Simulation summary

1. C15 CaAl₂ [Fd-3m]: PBEsol Poisson's ratio (Voigt–Reuss–Hill average) 0.197, longitudinal sound speed in the polycrystalline material 6.926 km s⁻¹, polycrystalline transverse sound velocity 4.254 km s⁻¹, ΘD (elastic) 507.2 K
2. B1 indium(III) nitride: PBE+rVV10L Poisson's ratio (Voigt–Reuss–Hill average) 0.251, longitudinal sound speed in the polycrystalline material 5.995 km s⁻¹, polycrystalline transverse sound velocity 3.458 km s⁻¹, ΘD (elastic) 487.3 K; vs experiment: InN (P63mc): Debye temperature 660 K (298 K)
3. c-silicon: GFN1-xTB (tight binding) Poisson's ratio (Voigt–Reuss–Hill average) 0.264, theoretical Vickers hardness (Hv, empirical model) 7.110 GPa, longitudinal sound speed in the polycrystalline material 8.319 km s⁻¹, polycrystalline transverse sound velocity 4.711 km s⁻¹, ΘD (elastic) 556.8 K; vs experiment: Poisson's ratio 0.279, Vickers hardness 11.7 GPa (175 g load), longitudinal speed of sound 8490 m/s (typical value), transverse speed of sound 5.4 km/s, Debye temperature 645 K (cubic, single crystal)
4. zinc-blende GaBi [F-43m]: PBEsol Poisson's ratio (Voigt–Reuss–Hill average) 0.285, longitudinal sound speed in the polycrystalline material 3.093 km s⁻¹, polycrystalline transverse sound velocity 1.695 km s⁻¹, ΘD (elastic) 177.7 K
5. ordered AlSb₀.₂₅As₀.₇₅ [P-43m], on the lattice of Ga4SbAs3: PBE Poisson's ratio (Voigt–Reuss–Hill average) 0.245, longitudinal sound speed in the polycrystalline material 5.369 km s⁻¹, polycrystalline transverse sound velocity 3.122 km s⁻¹, ΘD (elastic) 350.7 K
6. diamond (carbon): PBEsol Poisson's ratio (Voigt–Reuss–Hill average) 0.079, theoretical Vickers hardness (Hv, empirical model) 79.65 GPa, longitudinal sound speed in the polycrystalline material 18.03 km s⁻¹, polycrystalline transverse sound velocity 12.19 km s⁻¹, ΘD (elastic) 2228 K; vs experiment: Poisson's ratio 0.07 (diamond, indenter), microindentation hardness 8000 kgf/mm² (diamond, 50 g load), longitudinal speed of sound 18 km/s (diamond, 293 K), transverse speed of sound 12.3 km/s (diamond), Debye temperature 1860 K (diamond, approximate)
7. AgCl [F-43m]: LDA Poisson's ratio (Voigt–Reuss–Hill average) 0.487, longitudinal sound speed in the polycrystalline material 3.204 km s⁻¹, polycrystalline transverse sound velocity 0.517 km s⁻¹, ΘD (elastic) 60.89 K; vs experiment: AgCl (Fm-3m): Debye temperature 183 K (298 K, calorimetric, fitted to room-temperature data); AgCl (cerargyrite, Fm-3m): Poisson's ratio 0.41; AgCl (rock salt, Fm-3m): longitudinal speed of sound 3.114 km/s (295 K, Hill average of single-crystal elastic constants, ultrasonic pulse), transverse speed of sound 1.206 km/s (300 K, Hill average of single-crystal constants, ultrasonic pulse)
8. niobium mononitride [Fm-3m]: PBEsol Poisson's ratio (Voigt–Reuss–Hill average) 0.321, longitudinal sound speed in the polycrystalline material 7.825 km s⁻¹, polycrystalline transverse sound velocity 4.020 km s⁻¹, ΘD (elastic) 612.3 K; vs experiment: Poisson's ratio 0.26 (sound velocity), Debye temperature 363 K (calorimetric, heat capacity); NbN (hexagonal epsilon-NbN, P63/mmc): longitudinal speed of sound 8.77 km/s (ceramic, 300 K, ultrasonic interferometry), transverse speed of sound 4.91 km/s (ceramic, 300 K, ultrasonic interferometry)